Computed values

Task: estimate the LDA result for demicheleite-(Cl) (bismuth sulfochloride).
Answer: computed largest Eg near the Fermi energy 1.643 eV and computed gap between the highest occupied and lowest unoccupied levels 1.643 eV
Experiment gives it a band gap of 1.89 eV (experimental value quoted from Springer Materials).

Q: What does HSE06@PBE give for Si substituting for Ge in Li2PbGeS4 (I-42m) (1 in 4)?
A: The computed largest Eg near the Fermi energy is 3.021 eV and the computed gap between the highest occupied and lowest unoccupied levels is 3.021 eV.
Measurements on undoped Li2PbGeS4 (I-42m) find a band gap of 2.41 eV.

Q: What does PBEsol give for Ga substituting for Sn (6-fold site) in Sn3Ge2SiN8 (C2/m) (1 in 6)?
A: The computed largest Eg near the Fermi energy is 1.234 eV and the computed gap between the highest occupied and lowest unoccupied levels is 0.000 eV.

Q: What does r²SCAN give for a silicon-for-aluminum substitution (Si_Al) in tetragonal ScIn2AlN4 (P-42m, No. 111) (1 in 4)?
A: The computed largest Eg near the Fermi energy is 1.695 eV and the computed gap between the highest occupied and lowest unoccupied levels is 0.000 eV.

Task: estimate the r²SCAN result for wurtzite CdTe (P63mc).
Answer: computed largest Eg near the Fermi energy 1.201 eV and computed gap between the highest occupied and lowest unoccupied levels 1.201 eV
In the lab, CdTe (wurtzite, P63mc) shows a band gap of 1.53 eV (nanostructure, micro-photoluminescence).

Task: estimate the PW91 result for ZnSiO3 (R32).
Answer: computed largest Eg near the Fermi energy 3.253 eV and computed gap between the highest occupied and lowest unoccupied levels 3.253 eV

Task: estimate the HSEsol result for monoclinic GaAlN2 (Cm, No. 8).
Answer: computed largest Eg near the Fermi energy 4.224 eV and computed gap between the highest occupied and lowest unoccupied levels 4.224 eV

Task: estimate the mBJ result for a silicon-for-gallium substitution (Si_Ga) in trigonal In2GaAlO4 (P-3m1, No. 164) (1 in 4).
Answer: computed largest Eg near the Fermi energy 0.932 eV and computed gap between the highest occupied and lowest unoccupied levels 0.000 eV